First-principles data

According to mBEEF, YZrIr2Al (space group I-4m2) ([001] axis strained uniaxially by -1.2%) has a volume of 19.5 Å³/atom.

According to HLE16, Sr2AgAs (space group Fm-3m) has a calculated band gap of 0.30 eV.

At the r²SCAN level, Al5NAs2PSb (space group Cm) shows a highest zone-centre vibration of the computed cell of 667.2 cm⁻¹ and an energy of mixing from Al5NAs3Sb and Al5NP3Sb in the Cm structure of -1.576 meV/atom.

Experimentally, Sr2GaNbO6 (I4/m) has a band gap of 3.8 eV (powder, diffuse reflectance). At the DD-RSH-CAM+SOC level, Sr2GaNbO6 (space group I4/m) shows a calculated band gap of 6.31 eV.

At the GGA-PBEsol level, Hf2Mo (space group P-3m1) shows a volume of 18.9 Å³/atom.

At the r²SCAN level, RbY2InS4 (space group P-6m2) (+1% biaxial strain in the (11-20) plane) shows a lattice constant a of 4.045 Å, a lattice constant c of 15.32 Å, a density of 3.905 g/cm³, a mean distance to the nearest neighbour of 2.893 Å, a shortest distance from Y to its first shell of neighbours of 2.762 Å and a longest distance from Y to its first shell of neighbours of 2.777 Å.

According to PET-OMat-S (machine-learned potential), HfMn3CuZn (space group R3m) has an energy of formation of -0.06 eV/atom.

When Cl (Cmce) is measured, the highest zone-centre phonon is 539 cm⁻¹ (Raman spectroscopy). At the PET-MAD-S 1.6+D3(BJ) (machine-learned potential) level, Cl (space group R-3m) (remark: without LO-TO splitting) shows a top optical phonon of 524 cm-1.

At the HSE level, Ag2CdSiSe4 (space group I-42m) ([001] axis strained uniaxially by -1%) shows a lowest optical phonon at the zone centre (negative if imaginary) of 33.11 cm⁻¹.

According to HSE, ThCr2Si2-type GdIr2Si2 has a volume of 16.5 Å³/atom.

According to HSE, AuCd-type MoIr ([001] axis strained uniaxially by -3%) has a density of states within about 0.2 eV of the Fermi level of 0.491 states/eV per atom, a mean Fermi velocity of 7.046 10⁵ m/s and a uniaxial stress, positive in tension of -18.06 GPa.

At the r²SCAN level, SnGe3C2 (space group P3m1) (-1.6% biaxial strain in the (0001) plane) shows a density of states within about 0.2 eV of the Fermi level of 0.134 states/eV per atom, an energy relative to the unstrained cell of 6.449 meV/atom and a mean in-plane stress, positive in tension of -3.870 GPa.